Calculated properties

Within r²SCAN, GaAlZn<sub>2</sub>Au<sub>4</sub>La<sub>2</sub> in C222, #21 (+1.8% [100]/[010] shear strain) is found to have a strain-induced change in total energy of 0.701 meV/atom and a shear stress τ of 0.586 GPa.
AgScBaSe<sub>3</sub> in P2<sub>1</sub>/m, #11 was studied in WC, where its electron band mass equals 0.53 m0.
Pd<sub>3</sub>Ir in Pm-3m, #221 (constrained to the IrRh<sub>3</sub> lattice) was studied in PBEsol, where its bulk modulus K equals 319 GPa.
Mo<sub>4</sub>SeTe<sub>7</sub> in Pm, #6 was studied in GW (G0W0 from PBE), where its theoretical lowest direct band-gap energy E<sub>dir</sub> equals 1.111 eV.
Sn<sub>2</sub>MoTiS<sub>8</sub> in P2/m, #10 was studied in rev-vdW-DF2, where its mean density of states in a window of roughly ±0.4 eV centred on E<sub>F</sub> equals 0.411 states/eV per atom.
Within r²SCAN, TiTaNiGa5 in P4/mmm is found to have a formation energy of -0.20 eV per atom.
C14H14Cl2N2OZn in P-1 (at 3 GPa) was studied in LDA, where its electron band mass equals 5.68 m0.
Ni<sub>15</sub>CoFe<sub>4</sub> in P4/mmm, #123 (ε_[110] = -3%, uniaxial) was studied in HSE06, where its magnetic moment per atom equals 1.38 μB per atom.
cubic perovskite SrFeO3 in Pm-3m (spins parallel) was studied in MS-B86bl, where its magnetic moment per atom equals 0.74 μB per atom. Experiment gives SrFeO3 (Pm-3m) a saturation moment per atom of 0.7 μB (in a saturating field, 4 K, pulsed-field magnetization along [111]).
Sc2GeS4 in Fd-3m was studied in PBEsol, where its hole effective mass m<sub>h</sub>* harmonically averaged over directions equals 0.367 m0, its isotropic shear modulus μ (Hill approximation) equals 12.09 GPa, its VRH-averaged elastic modulus E equals 34.05 GPa, its elastic stiffness coefficient c<sub>11</sub> equals 79.01 GPa and its elastic stiffness coefficient c<sub>12</sub> equals 52.71 GPa.
Hg<sub>5</sub>Cd<sub>2</sub>S<sub>7</sub> in R3m, #160 was studied in LDA (remark: doubtful: it includes the strain energy of another functional's geometry), where its formation energy equals -0.43 eV per atom.
Within HSE06, Sn<sub>3</sub>Sr<sub>8</sub>GeP<sub>8</sub> in P1, #1 (constrained to the Ba<sub>8</sub>Sn<sub>3</sub>GeP<sub>8</sub> lattice) is found to have a theoretical band-gap energy of 0.98 eV.
Within r²SCAN, MnGe3Te4 in R-3m is found to have a magnetic moment per atom of 0.62 μB per atom.
Within PBEsol, B2 NiMn in Pm-3m (-1% uniaxial strain along [001]) is found to have a mean density of states in a window of roughly ±0.2 eV centred on E<sub>F</sub> of 0.772 states/eV per atom, a ⟨v<sub>F</sub>⟩ of 3.305 10⁵ m/s, a spin polarization near E<sub>F</sub> of -64.71 %, a maximum local spin moment of 3.420 μB, a strain-induced change in total energy of -0.197 meV/atom and a uniaxial stress (tension positive) of 0.100 GPa.
Within GW (G0W0 from HSE06), Ga<sub>2</sub>Mg<sub>3</sub>O<sub>6</sub> in R3m, #160 is found to have a theoretical band-gap energy of 5.06 eV.
Pt<sub>2</sub>MgSrSi<sub>2</sub> in P-3m1, #164 was studied in HSE12, where its theoretical band-gap energy equals 0.00 eV.
Sn<sub>4</sub>Ga<sub>3</sub>AlTe<sub>4</sub> in Pm, #6 was studied in rVV10, where its formation energy equals -0.17 eV per atom.
Al<sub>2</sub>In<sub>3</sub>P<sub>5</sub> in R3m, #160 was studied in PET-OMat-S (machine-learned potential), where its isotropic shear modulus μ (Hill approximation) equals 35.98 GPa, its VRH-averaged elastic modulus E equals 91.52 GPa, its elastic stiffness coefficient c<sub>11</sub> equals 120.1 GPa, its elastic stiffness coefficient c<sub>12</sub> equals 42.90 GPa, its elastic stiffness coefficient c<sub>13</sub> equals 35.35 GPa and its elastic stiffness coefficient c<sub>33</sub> equals 134.7 GPa.
Within HSE06+D3(BJ), Pt<sub>3</sub>V<sub>2</sub>S<sub>4</sub>Se<sub>6</sub> in P3m1, #156 (+0.75% biaxial strain parallel to (0001)) is found to have a theoretical band-gap energy of 0.00 eV.
Within PET-OMat-S (machine-learned potential), CdNi<sub>4</sub>Y in F-43m, #216 is found to have a bulk modulus K of 131 GPa.
Al<sub>4</sub>B<sub>3</sub>P<sub>3</sub>As<sub>4</sub> in R3m, #160 (ε_[0001] = +1.5%, uniaxial) was studied in PBEsol, where its theoretical lowest direct band-gap energy E<sub>dir</sub> equals 0.459 eV.
PtSSe in P3m1, #156 (pressure: 1.5 GPa) was studied in r²SCAN+D3(BJ), where its atomic volume equals 18.9 A^3/atom.
D03 Fe<sub>3</sub>Si was studied in PBEsol+DMFT, where its long-time d-shell moment in the paramagnet (maximum over sites) equals 2.359 μB and its largest instantaneous d-electron local moment equals 2.620 μB.
Within LDA, Ni<sub>7</sub>V in Fm-3m, #225 (+1% biaxial strain parallel to (001)) is found to have a magnetic moment per atom of 0.10 μB per atom.
Pb<sub>4</sub>SSe<sub>2</sub>Te in Cccm, #66 was studied in MN12-SX (remark: doubtful), where its optical constant k at λ = 589 nm equals 0.521.
Within PBEsol, CrOs3Al2 in Cmmm is found to have an atomic volume of 13.2 A^3/atom.
SnGa<sub>2</sub>Co<sub>2</sub> in P-3m1, #164 was studied in HSE12, where its bulk modulus K equals 154 GPa.
Within PBEsol, rutile VO<sub>2</sub> in P4<sub>2</sub>/mnm, #136 is found to have a theoretical band-gap energy of 0.00 eV. In the lab, VO2 (phase not stated) shows a band gap of 0.6 eV (approximate value).
Within PBEsol, Sn<sub>3</sub>Al<sub>3</sub>Rh<sub>4</sub>Ir<sub>2</sub> in Pmmm, #47 is found to have a minimum optical phonon frequency ω<sub>min</sub> at the Γ point (imaginary modes negative) of 63.61 cm⁻¹.
AgRbC<sub>2</sub>N<sub>2</sub> in R-3m, #166 was studied in PBEsol, where its electron band mass equals 0.94 m0.
Within TM, PbHg<sub>3</sub>Te<sub>4</sub> in Pm-3m, #221 is found to have a formation energy of -0.09 eV per atom.
In3Al3As4P2 in Cm was studied in r²SCAN, where its atomic volume equals 24.6 A^3/atom.